First-principles data

With LDA, we obtain for hexagonal Co6WNb (P-6m2, No. 187) (ferromagnetic) (remark: doubtful: it includes the strain energy of another functional's geometry) a ΔHf of -0.21 eV/atom.
With PBE+D3(BJ), we obtain for trigonal ordered MoS1.25Se0.75 (P3m1, No. 156) (-1.2% (0001) biaxial strain) a CBM effective mass of 0.69 m_e.
With GW (G₀W₀@PBE), we obtain for trigonal ordered GaSe0.25S0.75 (P3m1, No. 156) a calculated band gap Eg of 2.22 eV.
Calculations on monoclinic SnNiAg2 (Pm, No. 6) (+3.6% (001) biaxial strain) with SevenNet-0 (machine-learned potential) yield an elastic strain energy of 8.462 meV atom⁻¹ and a mean in-plane stress (negative in compression) of 2.032 GPa.
Calculations on NbNi (P-6m2) with PBE (remark: doubtful: it includes the strain energy of another functional's geometry) yield a ΔHf of 0.07 eV/atom. In experiments on NbNi (phase not stated), the formation enthalpy is -45.2 kJ/mol.
With PET-OMAD-S (machine-learned potential), we obtain for orthorhombic ordered TaW0.5Mo0.5P2 (Pmm2, No. 25) (+1% [100] uniaxial strain) an elastic strain energy of 0.864 meV atom⁻¹ and a stress along the uniaxial loading direction (positive for tension) of 1.863 GPa.
With PBE, we obtain for orthorhombic Al2Ag3Ni3 (Pmm2, No. 25) (+2% equibiaxial strain in (001), other strain components zero) a calculated band gap Eg of 0.00 eV.
With PBE, we obtain for trigonal ZrHfGeO6 (P3m1, No. 156) a crystal density of 7.686 g/cc, a mean nearest-neighbour distance of 2.121 Å, a cell parameter a of 3.554 Å, a lattice parameter c of 8.657 Å and an average distance from the Ge site to its 8 nearest neighbors of 2.114 Å.
Calculations on rock-salt NaF (Fm-3m) with PBE+D3(BJ) yield an atomic volume of 12.5 Å3/atom. As measured, it has a volume of 12.49 Å³/atom (341 K, diffraction).
Calculations on trigonal ordered W0.5Mo0.5N (P-3m1, No. 164) (-3% [1-100] uniaxial strain) with PBE yield an atomic volume of 10.0 Å3/atom.
Calculations on orthorhombic Mo5Ti3N8 (Pmm2, No. 25) (uniaxially strained by +3% along [001], zero transverse strain) with PBE yield a calculated band gap Eg of 0.00 eV.
Calculations on tetragonal lanthanum niobate (P-4m2, No. 115) (at the lattice parameters of YNbO4) with HSE06 yield a calculated minimum direct band gap of 2.886 eV. As measured, unstrained LaNbO4 (monoclinic fergusonite, C2/c) has a band gap of 4.35 eV (powder, UV-vis diffuse reflectance).